Computed values

Q: What does DFT (PBE) give for a free-standing 2D crystal of TiSe2?
A: The work function is 5.36 eV.

In the lab, unstrained SrTiO3 (cubic perovskite, Pm-3m) shows a band gap of 3.2 eV.
Task: estimate the GW (G0W0@LDA) result for cubic SrTiO3 (Pm-3m) (+2.4% uniaxial strain along [110]).
Answer: computed band gap 3.26 eV

Task: estimate the DFT (r2SCAN) result for SnSi3 (P3m1).
Answer: volume 23.3 Å³ per atom

Q: What does MACE-MPA-0 (machine-learned potential) give for SiHfCN (P4/mmm)?
A: The elastic constant C44 is 86.58 GPa, the Poisson's ratio (Hill average) is 0.286, the longitudinal speed of sound in a polycrystal is 6.531 km/s, the transverse speed of sound in a polycrystal is 3.574 km/s and the elastic Debye temperature is 533.5 K.

Q: What does DFT (PBEsol) give for Ta3LaO9 (C2/m) (-0.8% uniaxial strain along [001])?
A: The lattice constant a is 16.62 Å, the lattice constant b is 5.552 Å, the lattice constant c is 9.595 Å, the density is 7.526 g/cm³, the mean distance to the nearest neighbour is 2.001 Å and the shortest distance from La to its first shell of neighbours is 2.605 Å.

In the lab, CoPt (P4/mmm) shows a volume of 13.34 Å³/atom (diffraction).
Task: estimate the EAM (force field) result for CoPt (Pm-3m).
Answer: volume 12.4 Å³ per atom

Task: estimate the PET-MAD-S 1.6 (machine-learned potential) result for In2NAs (P3m1).
Answer: lowest optical phonon at the zone centre (negative if imaginary) 34.43 cm⁻¹

Q: What does PBE+D3(BJ) give for GaB3N3As (Cm)?
A: The formation energy is -0.18 eV per atom.